First-principles data

monoclinic RaThBr6 (space group C2/c, no. 15)
functional: r2SCAN
ρ: 4.86 g cm⁻³
decomposition energy ΔE_d (compound minus competing phases): 24 meV/atom
E_coh per atom: 4.08 eV per atom

cubic BaIrP (space group P213, no. 198)
functional: r2SCAN
ρ: 8.72 g cm⁻³
decomposition energy ΔE_d (compound minus competing phases): 19 meV/atom
E_coh per atom: 5.26 eV per atom
electronic density of states at the Fermi level N(E_F): 0.28 per eV per atom

monoclinic Na3Li5Fe4O12 (space group C2, no. 5)
functional: r2SCAN+U
magnetic moment: 0.00 μ_B/atom

orthorhombic Cu2CoO3 (space group Pmmn, no. 59)
functional: PBE+U
ρ: 6.04 g cm⁻³

Ta4B5C (space group Cmcm)
functional: r2SCAN
magnetic moment: 0.00 μ_B/atom

NiUO4 (space group I-4m2)
functional: r2SCAN+U
ΔH_f: -2.46 eV per atom

monoclinic potassium hexachloromolybdate(IV) (K2MoCl6) (space group C2/m, no. 12)
functional: r2SCAN+U+rVV10
atomic volume: 26.0 Å^3/atom
expt.: K2MoCl6 (Fm-3m): volume 26.55 Å³/atom (diffraction)

tetragonal WOI3 (space group P42/mnm, no. 136)
functional: r2SCAN+rVV10
ρ: 6.58 g cm⁻³
decomposition energy ΔE_d (compound minus competing phases): -34 meV/atom
E_coh per atom: 3.90 eV per atom

Ti2SnB2 (space group P-6m2)
functional: r2SCAN
ΔH_f: -0.81 eV per atom

monoclinic FeNbBr6 (space group C2, no. 5)
functional: r2SCAN+U
ΔH_f: -0.96 eV per atom

Cu(OH)Cl (space group P21/c)
functional: r2SCAN+rVV10
site magnetic moment (max.): 0.65 μB
saturation magnetic polarisation J_s: 0.00 T
ferromagnetic stabilization energy relative to the lowest competing magnetic order: -17 meV per magnetic atom

monoclinic Pt2C2O2Cl3 (space group Cm, no. 8), compare: mixture
functional: RPBE against the same mixture
energy above the competing-phase mixture (RPBE): 55 meV/atom